Formula & Space group & Case & measured & Functional & Remark & Result \\
\hline
2H-MoSe2 & P63/mmc & - & - & r2SCAN with spin–orbit coupling & The undoped crystal's own electrons and holes change the coefficient by 10 μV/K or more up to 10¹⁸ per cm³ at 900 K, and the second set's often at heavier doping and lower temperature too. Those values hang on the gap, and on giving electrons and holes the same relaxation time. r2SCAN usually makes a gap too narrow. HSE06 gives these bands a gap of 1.37 eV & carrier concentration n = p in the undoped material at 600 K 8.5e+15 cm^-3; carrier concentration n = p in the undoped material at 900 K 4.3e+17 cm^-3 \\
Hg$_4$CdTeSe$_4$ & #119 & electrons as charge carriers & - & r2SCAN with spin–orbit coupling & The undoped crystal's own electrons and holes change the coefficient by 10 μV/K or more up to 10¹⁸ per cm³ at 300 K, up to 10¹⁹ at 600 K and up to 10¹⁹ at 900 K, and the second set's often at heavier doping and lower temperature too. Those values hang on the gap, and on giving electrons and holes the same relaxation time. r2SCAN can close a real gap & thermopower at 600 K for a doping level of 1e+18 cm⁻³ -72 uV/K; thermopower at 600 K for a doping level of 1e+19 cm⁻³ -88 uV/K; thermopower at 600 K for a doping level of 1e+20 cm⁻³ -44 uV/K \\
ScIn$_2$AlO$_6$ & #146 & for T = 300 K & - & r2SCAN meta-GGA & - & lattice thermal conductivity along the a axis 11 W/m·K; lattice thermal conductivity along the b axis 11 W/m·K; lattice thermal conductivity along [001] 11 W/m·K \\
Sr4Mn3O8Cl2 & I4/mmm & - & volume = 14.16 Å³/atom (diffraction) & r2SCAN+U & - & V/N 14 Å³/atom \\
ZnInAsTe & #160 & As 3d5/2 level & - & HSE06 hybrid DFT & - & core-level-to-VBM binding energy difference 39.67 eV \\
NaSr3SbO6 & R-3c & at 300 K & - & r2SCAN meta-GGA & - & median mean free path of heat-carrying phonons 36 nm; κ-weighted median phonon speed 3.1 km s⁻¹; thermal-conductivity-weighted median phonon lifetime 9.7 ps \\
Na3BiO3 & I-43m & - & - & r2SCAN meta-GGA & - & peak center of the strongest Raman line 630 cm^-1; area percentage of the strongest Raman peak 45; scattering efficiency of the most intense Raman band 300 ×10⁻⁹ per cm per sr; Raman scattering efficiency integrated over the whole spectrum 650 ×10⁻⁹ per cm per sr; mean optical dielectric constant 3.33 \\
Ca$_3$In$_2$Si$_3$O$_{12}$ & #230 & - & - & r2SCAN meta-GGA & - & highest phonon frequency ω$_{max}$ 986 cm^-1; phonon band centre 429 cm^-1; T$_D$ derived from the average phonon frequency 822 K; width of the largest phonon bandgap 200 cm^-1; ZPE 79.7 meV per atom; constant-volume specific heat capacity at 298 K 0.559 J g⁻¹ K⁻¹ \\